DFT results

- orthorhombic ordered Mg0.4Cd0.6S [#44]: r2SCAN bulk modulus B0 60 GPa
- Y2Nb2O7 pyrochlore: r2SCAN bulk modulus B0 191 GPa
- tetragonal TiBe6 [#139]: r2SCAN bulk modulus B0 126 GPa
- tetragonal ordered W0.5Mo0.5Si2 [#123]: r2SCAN bulk modulus B0 227 GPa
- Mn4Ir3Ga [I-4m2]: r2SCAN bulk modulus B0 180 GPa
- rhombohedral Be4MnO5 [#160]: r2SCAN+U bulk modulus B0 189 GPa
- MgIn2SnP4 [I-42m]: r2SCAN+rVV10 bulk modulus B0 67 GPa
- tetragonal ZnFe2F8 [#81]: r2SCAN+U bulk modulus B0 35 GPa
- monoclinic Cu4PtO5 [#12]: r2SCAN+U+rVV10 bulk modulus B0 151 GPa
- tetragonal MnFePt2 [#123]: r2SCAN bulk modulus B0 194 GPa
- Ti2TaFe4Ru2Ge3 [I4/mmm]: r2SCAN bulk modulus B0 209 GPa
- rhombohedral TlBiSe2 [#166]: r2SCAN+rVV10 bulk modulus B0 43 GPa [lab value: bulk modulus 35.1 GPa (powder, equation of state under pressure)]
- Cs20P6TeCl14 [P-3]: r2SCAN bulk modulus B0 12 GPa
- gamma-Mg2SiO4: r2SCAN+rVV10 bulk modulus B0 195 GPa [lab value: bulk modulus 184 GPa (γ (spinel))]
- MnWN2 [P63/mmc]: r2SCAN bulk modulus B0 275 GPa
- tetragonal Mo3Mn8In [#115]: r2SCAN bulk modulus B0 104 GPa